SG4 predicts that PbSnZn2Se4 (space group R3m) has an average DOS within approximately ±0.2 eV of the Fermi level of 0.095 states/eV per atom.

r2SCAN50 predicts that K2SiAsP (space group Ima2) (-2.4% uniaxial strain along [001], other dimensions held) has a calculated energy gap of 4.1 eV.

PET-OMat-S (machine-learned potential) gives monoclinic CaC2-II a heat of formation of -0.1 eV/atom. When CaC2 (I4/mmm) is measured, the formation enthalpy is -62.7 kJ/mol, or -0.217 eV/atom (298 K).

PBEsol+DMFT gives Co15AgSn4 (space group No. 123) a largest long-lived d-shell local moment in the paramagnetic state of 1.314 μB, a maximum equal-time d-shell moment of 1.744 μB and an effective mass enhancement of 2.864.

PBEsol gives MnNi6Ga (space group P4/mmm) (-2.4% uniaxial strain along [001]) a volume per atom of 11 A^3/atom.

r2SCAN+D3(BJ) gives HfSn4S4Se6 (space group No. 156) (+1% (0001) biaxial strain) a unit cell dimension a of 3.784 angstrom, a c of 30.32 angstrom, a D_calc of 5.544 g cm⁻³, an average nearest-neighbor distance of 2.649 angstrom, a minimum distance from Se to its nearest neighbors of 2.685 angstrom and a distance from Se to its farthest first-shell neighbor of 2.701 angstrom.

HISS gives UV2 (space group Fd-3m) (+4.5% uniaxial strain along [001], other dimensions held) a calculated energy gap of 0.0 eV.

HSE06 gives WTe2 (space group P-6m2) (-0.5% biaxial strain in the (0001) plane) a calculated smallest direct gap of 1.447 eV.

HISS gives Hf4CN2 (space group No. 1) (ordering with P1 symmetry, 75% of pairs unlike) an average DOS within approximately ±0.4 eV of the Fermi level of 0.228 states/eV per atom.

r²SCAN gives BaRh2Sb2 (space group I4/mmm) (on the lattice of BaRh2As2) an average nearest-neighbor distance of 2.697 angstrom and a mean Sb-site bond distance (CN = 4) of 2.533 angstrom.

HSE06 predicts that K2PdSe2 (space group No. 36) (remark: doubtful) has a reflectance R at λ = 589 nm of 20.93 % and a k at 589 nm of 0.000.

LDA+U predicts that Sr2CrTaO6 (space group No. 225) (without spin polarization) (remark: doubtful: it includes the strain energy of another functional's geometry) has a ΔE vs. ferromagnetic start of 3806 meV per Cr atom.

GFN1-xTB (tight binding) predicts that Pb3CdSeTe3 (space group No. 8) (+1% (001) biaxial strain) has a strain energy of 1.794 meV per atom and an average of the two in-plane principal stresses (tension taken as positive) of 0.990 GPa.

PBEsol predicts that Au2PbGa2 (space group No. 194) (remark: doubtful) has a Debye characteristic temperature from elastic data of 148.5 K.

PET-OMat-S (machine-learned potential) gives Al2Ga2P3As (space group P3m1) a heat of formation of -0.5 eV/atom.

SG4 predicts that Sr3Cd4Si2 (space group No. 12) has an average DOS within approximately ±0.2 eV of the Fermi level of 0.369 states/eV per atom.

HSE12 gives Sc2PSe (space group No. 59) (+0.75% (001) biaxial strain) a volume per atom of 20 A^3/atom.

HSE06 predicts that Zr6FeBi2 (space group No. 189) has a heat of formation of -0.3 eV/atom.

PBEsol gives K2CaPbI6 (space group Fm-3m) a volume per atom of 47 A^3/atom.

PET-OMAD-S (machine-learned potential) predicts that ZnHg4S5 (space group P3m1) has a compression modulus of 59 GPa.

r²SCAN predicts that Mg2ScAl (space group I4/mmm) has a heat of formation of -0.2 eV/atom.

PET-OMAD-S (machine-learned potential) predicts that Ca3Ag2AsP3 (space group No. 8) has a volume per atom of 21 A^3/atom.

HSE06 gives Zn3S2Se (space group No. 186) (6 GPa) a calculated smallest direct gap of 3.148 eV.

r2SCAN+rVV10 predicts that Sn4S2OSe3Te2 (space group No. 6) (+0.8% (001) biaxial strain) has a calculated energy gap of 0.0 eV.

HSE06 predicts that YSc4InN6 (space group No. 156) has a calculated energy gap of 1.4 eV.

LDA gives Ba2MgSeO6 (space group Fm-3m) (+1.2% biaxial strain in the (001) plane) a strain energy of 2.221 meV per atom and an average of the two in-plane principal stresses (tension taken as positive) of 2.546 GPa.

PBEsol gives CaGdPTe (space group No. 160) a compression modulus of 58 GPa.

MS-PBEl gives CeLi2In (space group No. 225) an average DOS within approximately ±0.4 eV of the Fermi level of 1.212 states/eV per atom, a degree of spin polarisation around EF of 71.32 % and a highest spin magnetic moment among all atomic sites of 0.885 μB.

r²SCAN predicts that TiCuAl2 (space group P4/mmm) has a Debye characteristic temperature from elastic data of 549.4 K.

PET-OMat-S (machine-learned potential) predicts that ordered Ta2V3Sn0.5Si0.5 (space group No. 164) has a wavenumber of the lowest-lying optical phonon at the Brillouin zone centre (negative if imaginary) of 81.26 cm-1.

rVV10 predicts that C6H10N2O4 (space group No. 72) (4 GPa) has a volume per atom of 7 A^3/atom. Experiment gives C6H10N2O4 (Ibam) at ambient pressure a volume of 8.17 Å³/atom (293 K, diffraction).

LDA predicts that ReTe2Cl12 (space group No. 2) (uniaxially strained by +2.4% along [001]) has a highest spin magnetic moment among all atomic sites of 1.955 μB.